{"compound": "orthorhombic ScGaO3", "space_group": "Pnma", "method": "MACE-MPA-0 (machine-learned potential)", "V/N [Å³/atom]": 10}
{"compound": "hexagonal iron platinum", "space_group": "P-6m2", "system": "at 8 GPa", "experiment": "FePt (P4/mmm) at ambient pressure: volume 13.70 Å³/atom (diffraction)", "method": "GGA-PBEsol", "V/N [Å³/atom]": 13}
{"compound": "orthorhombic Mg2HgTe3", "space_group": "Imm2", "method": "GGA-PBE", "V/N [Å³/atom]": 35}
{"compound": "monoclinic Sc3InN4", "space_group": "C2/m", "system": "at 4.5 GPa", "method": "SevenNet-l3i5 (machine-learned potential)", "V/N [Å³/atom]": 12}
{"compound": "orthorhombic WMoO6", "space_group": "Imma", "system": "at 3 GPa", "method": "GGA-PBEsol", "V/N [Å³/atom]": 14}
{"compound": "trigonal ZrPtS4", "space_group": "P3m1", "method": "MACE-MPA-0+D3(BJ) (machine-learned potential)", "V/N [Å³/atom]": 21}
{"compound": "rhombohedral Cd5SSe4", "space_group": "R3m", "system": "+1% biaxial strain in the (001) plane", "method": "GGA-PBEsol", "V/N [Å³/atom]": 28}
{"compound": "cubic Mn2Nb2O7", "space_group": "Fd-3m", "method": "PBE+U", "V/N [Å³/atom]": 13}
{"compound": "orthorhombic Pr5Mn11Ni6", "space_group": "Cmmm", "method": "GGA-PBE", "V/N [Å³/atom]": 18}
{"compound": "orthorhombic disodium oxide", "space_group": "Pnma", "system": "+2% uniaxial strain along [100]", "experiment": "unstrained Na2O (Fm-3m): volume 14.25 Å³/atom (diffraction)", "method": "r²SCAN", "V/N [Å³/atom]": 13}
{"compound": "tetragonal RDP", "experiment": "RbH2PO4 (Fdd2): volume 13.04 Å³/atom (diffraction)", "method": "GGA-PBE", "V/N [Å³/atom]": 14}
{"compound": "rhombohedral KBiTe2", "space_group": "R-3m", "method": "r²SCAN", "V/N [Å³/atom]": 37}
{"compound": "In2Ga5AlP8", "space_group": "P3m1", "system": "+3% uniaxial strain along [1-100]", "method": "PET-OMAD-S (machine-learned potential)", "V/N [Å³/atom]": 22}
{"compound": "AgBaBi", "space_group": "P-6m2", "experiment": "AgBaBi (P63/mmc): volume 32.17 Å³/atom (293 K, diffraction)", "method": "PET-MAD-S 1.6 (machine-learned potential)", "V/N [Å³/atom]": 34}
{"compound": "rhombohedral NaAsNF", "space_group": "R3m", "method": "PBE+D3(BJ)", "V/N [Å³/atom]": 13}
{"compound": "anatase-type zirconium oxide", "space_group": "I41/amd", "system": "+3% biaxial strain in the (001) plane", "experiment": "unstrained ZrO2 (P21/c): volume 11.72 Å³/atom (diffraction)", "method": "PET-OMat-S (machine-learned potential)", "V/N [Å³/atom]": 15}